Simulation summary

| formula | space group | case | functional | remark | result | measured |
|---|---|---|---|---|---|---|
| Ba3MgTa2O9 | P-3m1 | on the r2SCAN structure | LC-ωPBE | - | calculated band gap 10.4 eV | - |
| orthorhombic GeS2 | Fdd2 | - | optB86b-vdW | - | cell volume per atom 25 Å^3/atom | volume 24.82 Å³/atom (diffraction) |
| AlSb (aluminium antimonide) | F4̄3m, No. 216 | based on the r²SCAN-rVV10 crystal structure | DFT (PBEsol) | on the structure from r²SCAN+rVV10 | optical permittivity ε_opt 11.9 | electronic permittivity 10.2 (cubic) |
| B1 lanthanum monosulphide | - | - | r2SCAN+D4 | the same as without the splitting, since it is a metal in r²SCAN+D4 | maximum phonon frequency at Γ with the non-analytical term correction 262 cm⁻¹ | - |
| CrCl3 | C2/m | on the r2SCAN+U+rVV10 structure | G0W0 from r2SCAN+U | - | calculated smallest valence-to-conduction band separation at the same k-point 4.38 eV | optical gap 3.1 eV (monoclinic layered, optical transmission) |
| cotunnite-type CaH2 | Pnma | - | vdW-DF3-opt2 | - | cell volume per atom 12 Å^3/atom | volume 12.23 Å³/atom (293 K, diffraction) |
| nickel titanium austenite | - | - | PET-OMat (a learned potential that was trained on PBE), at its own relaxed structure and not DFT's | - | ΔHf -0.4 eV atom⁻¹ | formation enthalpy -67 kJ/mol (B2) |
| LaCuOSe | P4/nmm | - | PBE0 | - | calculated smallest valence-to-conduction band separation at the same k-point 3.37 eV | band gap 2.8 eV (ZrCuSiAs type) |
| Gd₂CuO₄ (gadolinium copper oxide) | I4/mmm, No. 139 | - | DFT (PBEsol) | - | cell volume per atom 12 Å^3/atom | volume 12.75 Å³/atom (diffraction) |
| rocksalt tantalum monocarbide | - | - | r2SCAN+D4 | - | bulk modulus B 344 GPa | bulk modulus 344 GPa (room-temperature experiment of Brown et al. 1966) |
| CaV₂O₆ (calcium metavanadate) | C2/m, No. 12 | - | r2SCAN+rVV10 | - | a-axis length 9.726 angstrom; b-axis lattice constant 3.629 angstrom; c 7.103 angstrom; unit cell parameter beta 105.16 deg | a = 10.063, b = 3.674, c = 7.04 Å (powder, synchrotron X-ray diffraction, on the paper's own axes) |
| NaI | Fm-3m | - | r2SCAN, corrected for spin-orbit coupling | - | ΔHf -1.5 eV atom⁻¹ | formation enthalpy -288 kJ/mol (298 K) |
| linnaeite (cobalt(II,III) sulfide) | - | - | vdW-DF3-opt2 | - | net magnetization 0.0 μB per atom | - |
| EuTiO₃ (europium titanium oxide) | Pm3̄m, No. 221 | - | revPBE | - | Eu spin moment 6.65 μB | - |
| YAB (yttrium aluminum borate) | R32, No. 155 | - | revTPSS | - | ΔHf -2.9 eV atom⁻¹ | - |
| cyanospinel zinc potassium cyanide | - | - | revTPSS | - | cell volume per atom 23 Å^3/atom | volume 22.41 Å³/atom (diffraction) |
| spinel zinc chromite | - | - | r2SCAN0 | without LO-TO splitting | highest Γ-point phonon frequency 724 cm⁻¹ | highest zone-centre phonon 688 cm⁻¹ (cubic spinel, single crystal, 300 K, Raman scattering) |
| K2NiF4-type distrontium titanate | - | - | RPBE | without LO-TO splitting | highest Γ-point phonon frequency 521 cm⁻¹ | highest zone-centre phonon 578 cm⁻¹ (powder, Raman) |
| C14 Cr₂Ti | P6₃/mmc, No. 194 | - | PBE+D3 | - | Ti spin moment 0.00 μB; Cr spin moment 0.00 μB | - |
| L12 IrMn₃ | Pm3̄m, No. 221 | - | DFT (r2SCAN) | - | a-axis length 3.823 angstrom | a = 3.77 Å |
| CuSr₂O₂Br₂ | I4/mmm, No. 139 | lattice parameters and atomic positions from r2SCAN+D3 | hybrid DFT (HSE06) | on the structure from r²SCAN+D3, of the electrons alone, at long wavelengths | optical refractive index 1.99; refractive index anisotropy (Δn) 0.123 | - |
| tetragonal BiOI | P4/nmm | - | DFT (PBEsol) | - | cell volume per atom 25 Å^3/atom | volume 24.16 Å³/atom (diffraction) |
| orthorhombic silicon(IV) selenide | Ibam, No. 72 | based on the r²SCAN-rVV10 crystal structure | r2SCANh | - | calculated smallest valence-to-conduction band separation at the same k-point 2.86 eV | - |
| LaCuOS (lanthanum copper oxysulfide) | P4/nmm, No. 129 | - | rev-vdW-DF2 | - | calculated smallest valence-to-conduction band separation at the same k-point 1.68 eV | band gap 3.1 eV (ZrCuSiAs type, direct) |